First-principles data

When a neutral nickel-site vacancy (V_Ni) in sodium nickel niobium oxide (Na4Ni5Nb2O12) [P2] (Ni-rich) is calculated with r2SCAN+U, the formation energy is 1.3 eV. When radium nickel boride (RaNi2B2) [Cmcm] is calculated with r2SCAN, the calculated band-gap energy is 0.0 eV. We ran r2SCAN on MgIn14RuO24 [C2] and found that its density ρ is 6.84 g/cc, its E_compound − E_competing phases is 35 meV per atom and its cohesive energy (E_coh) is 4.57 eV atom⁻¹. We ran the study of adsorption in HSE06+D4 (starting from r2SCAN+rVV10's structures) on a (100)-oriented surface of cadmium cobalt sulfide (CdCoS2) [Pna21] (slab: large) and found that its ΔE_ads(CO) at the HSE06-D4 level is -0.86 eV. We ran LDA on a lanthanum pentanickel(11-20) slab [P6/mmm] and found that its specific surface energy is 2.2 J m-2. When Zr5ZnSn3 [Pnma] is calculated with r2SCAN, the enthalpy of formation is -0.5 eV atom⁻¹. We ran r2SCAN+rVV10 on the (0001) surface of Nb5S8 [P312] and found that its specific surface energy is 0.2 J m-2. When NaAsTe [R-3] is calculated with r2SCAN, the net spin moment is 0.0 μ_B/atom. We ran r2SCAN on tantalum tungsten nitride (Ta35WN18) [P1] and found that its rigidity modulus is 160 GPa and its E is 408 GPa. We ran r2SCAN on titanium tungsten carbide (TiWC2) [P63/mmc] and found that its density ρ is 10.44 g/cc, its E_compound − E_competing phases is -4 meV per atom, its cohesive energy (E_coh) is 7.58 eV atom⁻¹ and its density of states at the Fermi level is 0.11 per eV per atom. When a (10-10)-oriented surface of Ho-Ni-In compound HoNi4In [P63mc] is calculated with r2SCAN (remark: on (10−10), with the saddle 0.40 eV below the gas), the dissociative adsorption barrier of gas-phase NH3 (r2SCAN) is 0.00 eV. We ran r2SCAN on a (11-20)-oriented surface of strontium lanthanum indium arsenide (SrLaIn2As3) [P3m1] (remark: on (11−20), with the saddle 0.35 eV below the gas) and found that its dissociative adsorption barrier of gas-phase NH3 (r2SCAN) is 0.00 eV. We ran r2SCAN on zinc blende beryllium telluride and found that its calculated band-gap energy is 2.4 eV. As measured, it has a band gap of 2.8 eV. We ran the study of doping limits (r2SCAN, against HSE06's band edges) on ordered Ba0.5Sr0.5O [P4/mmm] and found that its VBM-referenced Fermi energy at the hole-doping limit is 0.17 eV and its n-type doping limit below the CBM is 0.23 eV. When nickel technetium oxide (NiTc2O8) [P213] is calculated with r2SCAN+U, the density ρ is 3.61 g/cc and the E_compound − E_competing phases is 15 meV per atom. When MgO [P63/mmc] is calculated with an optimally tuned hybrid, the calculated band-gap energy is 7.9 eV. In the lab, MgO (Fm-3m) shows a band gap of 7.8 eV. When L21 Ru2MnSn is calculated with r2SCAN, the calculated band-gap energy is 0.0 eV. We ran r2SCAN on the Lu-Mg compound Lu2Mg7 [R3m] and found that its net spin moment is 0.0 μ_B/atom. We ran r2SCAN on potassium tantalum nitride (KTaN2) [Pbca] and found that its net spin moment is 0.0 μ_B/atom. When Li2Gd4Bi8O19 [C2] is calculated with r2SCAN, the net spin moment is 0.0 μ_B/atom. When bismuth hafnium oxide (Bi12HfO20) [I23] is calculated with HSE06, the calculated band-gap energy is 3.4 eV. When cadmium beryllium telluride (CdBe4Te5) [I-4m2] is calculated with r2SCAN, the atomic volume is 25 Å³/atom. When CdF2·2H2O [C2221] is calculated with r2SCAN+D4, the net spin moment is 0.0 μ_B/atom. When Hf2Ni3Pd3 [P3m1] is calculated with r2SCAN, the rigidity modulus is 91 GPa and the E is 238 GPa. When strontium iridium oxide (Sr3IrO6) [P21/c] is calculated with r2SCAN+rVV10, the enthalpy of formation is -2.3 eV atom⁻¹. We ran BEEF-vdW on potassium bismuth oxide (K3BiO3) [I-43m] and found that its density ρ is 3.78 g/cc and its E_compound − E_competing phases is -86 meV per atom. We ran r2SCAN+rVV10, against HSE06's band edges on N on O's site in Zr3TiSn4O12 [P1] and found that its dopant acceptor level above the VBM is 0.53 eV and its depth of the deepest CTL from the closest band edge is 0.53 eV. We ran LDA on platinum silicide (Pt5Si4) [P21/m] and found that its net spin moment is 0.0 μ_B/atom. When Pt2Br3F5 [P2/c] is calculated with rev-vdW-DF2, the density ρ is 6.40 g/cc and the E_compound − E_competing phases is 11 meV per atom. When potassium barium bismuth selenide (KBa7Bi3Se3) [R3] is calculated with DD-r2SCANH with spin-orbit coupling, the calculated band-gap energy is 1.3 eV. When ordered Cd0.5Zn0.5S [Cmmm] is calculated with r2SCAN+rVV10, the calculated band-gap energy is 2.0 eV. When Cs11La13N2Se3S20 [Pm] is calculated with r2SCAN, the atomic volume is 32 Å³/atom.